Computed values

Within DFT-PBEsol, Ge2HgTe4Zn (C2/m) is found to have a ΔHf of -0.10 eV/atom. Within PET-MAD-S 1.6+D3(BJ) (machine-learned potential), Br3ClGe2La4 (Cm) is found to have a Hill shear modulus of 17.44 GPa, a polycrystalline Young's modulus (Hill) of 42.72 GPa and a Voigt-Reuss-Hill Poisson ratio ν_VRH of 0.224. CaYPd4In2 (P-6m2) was studied in DFT (LDA) (remark: doubtful: it includes the strain energy of another functional's geometry), where its ΔHf equals -0.76 eV/atom. AlGaHf4N2 (P-6m2) was studied in PET-MAD-S 1.6 (machine-learned potential), where its Hill shear modulus equals 113.2 GPa, its polycrystalline Young's modulus (Hill) equals 270.7 GPa, its C11 equals 286.3 GPa, its C12 equals 63.83 GPa, its C13 equals 88.78 GPa and its C33 equals 281.2 GPa. BeCd4S2Se3 (R3m) was studied in PET-OMat-S (machine-learned potential), where its average volume per atom equals 25.9 Å3/atom. AlPd2 (I4/mmm) (on the lattice of AlAu2) was studied in HISS, where its lowest Γ-point phonon frequency excluding acoustic modes (imaginary reported as negative) equals 92.93 1/cm. Within HSEsol, HfMoWC2 (R3m) is found to have an average volume per atom of 12.3 Å3/atom. Within r2SCAN+rVV10, GeSeTe (C2/m) is found to have a mean bond length between the Ge site and its 6 nearest neighbours of 2.789 angstrom. Within HISS, AgBaBi (P63/mmc) is found to have an average volume per atom of 33.3 Å3/atom. Measurements on it find a volume of 32.17 Å³/atom (293 K, diffraction). Within DFT-PBEsol, AsBi2Sb5Ti4 (Amm2) is found to have a lowest Γ-point phonon frequency excluding acoustic modes (imaginary reported as negative) of 64.31 1/cm. Ba2ZnSeO6 (Fm-3m) (-1.2% biaxial strain in the (001) plane) was studied in hybrid DFT (HSE06), where its computed lowest direct bandgap equals 1.434 eV, its strain energy equals 1.564 meV/atom and its average in-plane stress (σxx + σyy)/2 (tensile > 0) equals -1.640 GPa. BiBrCl5HgRb (P1) was studied in DFT (r2SCAN), where its average distance between Cl and its 2 nearest neighbours equals 2.741 angstrom.